Computed values

compound	space group	system	theory	remark	result	measured
orthorhombic HfTi₂C	Cmmm	(100) slab, 6.9 Å thick layer	r²SCAN+SOC	-	work function 4.13 eV	-
Co3Ni5	P2/m	neutral Ni vacancy (site 3 of 3), 32-atom cell, Ni-rich	HSE	doubtful: it includes the strain energy of another functional's geometry	formation energy 1.18 eV	-
rhombohedral Al₄NP₃	R3m	(112̄0) slab, 5.5 Å thick layer	HISS	-	ionization potential 6.19 eV	-
famatinite Cu₃SbS₄	-	tin-on-copper substitution (Sn(Cu)) (site 2 of 2), substituted fraction x = 1/12	HISS	-	density of states within about 0.4 eV of the Fermi level 0.232 states/eV per atom	-
trigonal Y₂CF₂	P3̄m1	(112̄0) slab, 10.9 Å thick layer	HSE03+SOC	doubtful: it includes the strain energy of another functional's geometry	surface energy 1.52 J/m²	-
monoclinic KMgSbBr₄Cl₂	C2	-	HSE	-	elastic Debye temperature 137.1 K	-
monoclinic Pt₃SnSeS₇	Cm	gold-on-platinum substitution (Au(Pt)) (site 3 of 3), 16.7% Au doping	TASK	doubtful: the moment doesn't fit the electron count, so bands are partly filled on this k-mesh	net spin moment of the cell 0.504 μB; largest spin moment on one atom 0.121 μB	-
monoclinic YPd₆Cu₆	C2/m	gold-on-palladium substitution (Au(Pd)) (site 3 of 3), substituted fraction x = 1/12	GAM	-	density of states within about 0.4 eV of the Fermi level 0.321 states/eV per atom	-
Ru3IrCu2Al6	P4/mmm	neutral Ru vacancy (14-fold site), 48-atom cell	r²SCAN	-	mean outward shift of the defect site's first shell of neighbours -0.003 Å; largest shift of a host atom 0.048 Å	-
orthorhombic TiSnTe₄	Cmc2₁	-	r²SCAN+rVV10	-	volume 30.4 Å³ per atom	-
SrAl2H2	P-3m1	-	vdW-DF2	doubtful: it includes the strain energy of another functional's geometry	formation energy -0.43 eV per atom	-
trigonal NaAgCdSe₂	P3m1	(112̄0) slab, 6.5 Å thick layer	GGA-PBEsol	-	surface energy 0.38 J/m²	-
MnPdTe4	-	(010) film, about 8 Å thick ({11-20} on the underlying hexagonal axes), with Fe for the outermost Mn	HSE	-	computed band gap 0.00 eV	-
YMn2PN	Cmcm	(100) surface, 3.6 Å film	LDA	doubtful	density of states within about 0.2 eV of the Fermi level 0.990 states/eV per atom	-
trigonal TlCdAsBr₆	P312	(112̄0) slab, 13.9 Å thick layer	r²SCAN	-	electron affinity 3.82 eV	-
hexagonal YRh₃B₂	P6/mmm	nitrogen-on-boron substitution (N(B)), substituted fraction x = 1/12	HSE	-	density of states within about 0.4 eV of the Fermi level 0.287 states/eV per atom	-
orthorhombic MgScTaO₅	Amm2	sulfur-on-oxygen substitution (S(O)) (site 2 of 6), substituted fraction x = 1/30	rMS-RPBEl	doubtful: it includes the strain energy of another functional's geometry	substitution energy 4.30 eV	-
Y5Sc4Rh4	I4/m	(110) surface, 8.3 Å film	r²SCAN+rVV10+SOC	-	density of states within about 0.2 eV of the Fermi level 1.165 states/eV per atom	-
hexagonal Ti₁₀Al₃Sb₃	P6̄2m	neutral argon in an interstitial position (Arᵢ), relative to the pure elements, supercell of 32 atoms	LDA	doubtful: it includes the strain energy of another functional's geometry	formation energy 2.97 eV	-
CdZn4Se2Te3	R3m	(11-20) surface, 8.4 Å film	GGA-PBEsol	-	computed smallest direct gap 1.666 eV	-
monoclinic ordered Mg₀.₃₇₅Cd₀.₂₅Zn₀.₃₇₅O	Pm	neutral vacancy on the cadmium sublattice (V(Cd)) (site 2 of 2), 32-atom host supercell	r²SCAN	-	mean outward shift of the defect site's first shell of neighbours 0.134 Å; largest shift of a host atom 0.180 Å	-
rhombohedral Li₄OsH₆	R3̄c	iridium-on-osmium substitution (Ir(Os)), substituted fraction x = 1/4	r²SCAN	-	substitution energy 0.57 eV	-
M-YTaO₄	C2/c	(110) slab, 14.2 Å thick layer	OFR2	-	electron affinity 1.15 eV	-
B1 ScN	-	lanthanum-on-scandium substitution (La(Sc)), substituted fraction x = 1/16	HISS+SOC	-	computed widest gap near the Fermi level 1.431 eV; computed gap between filled and empty levels 1.431 eV	undoped ScN (Fm-3m): band gap 0.9 eV
hexagonal RbBrF₂	P6₃/mmc	selenium-on-bromine substitution (Se(Br)), substituted fraction x = 1/8	r²SCAN	-	net spin moment of the cell 1.002 μB; largest spin moment on one atom 0.504 μB	-
hexagonal MgPbSSe	P6̄m2	(112̄0) slab, 9.9 Å thick layer	GGA-PBEsol	-	ionization potential 5.07 eV	-
orthorhombic Ti₈Ta₈C₁₅N	Fmm2	-	optB88-vdW	-	density of states within about 0.4 eV of the Fermi level 0.292 states/eV per atom	-
tetragonal Ga₄BAs₅	I4̄	selenium-on-arsenic substitution (Se(As)) (next to 4 Ga), substituted fraction x = 1/15	rVV10	doubtful: it includes the strain energy of another functional's geometry	substitution energy 0.28 eV	-
monoclinic Y₂NiSi₂	C2/m	-	OFR2	doubtful: it includes the strain energy of another functional's geometry	formation energy -0.85 eV per atom	-
monoclinic Rb₂OsF₂Br₄	C2/m	sulfur-on-fluorine substitution (S(F)), substituted fraction x = 1/8	r²SCAN+D3(BJ)-ATM	-	net spin moment of the cell 7 μB; largest spin moment on one atom 1.133 μB	-
cubic RhNiAl₂	Fm3̄m	(110) slab, 8.3 Å thick layer	HSE	-	density of states within about 0.2 eV of the Fermi level 0.285 states/eV per atom	-
Cu2HgSnS4	I-42m	Mg substituting for Hg, 1 in 4	HISS	-	computed widest gap near the Fermi level 1.565 eV; computed gap between filled and empty levels 1.565 eV	undoped Cu2HgSnS4 (I-42m): band gap 0.83 eV (powder, UV/Vis/NIR diffuse reflectance)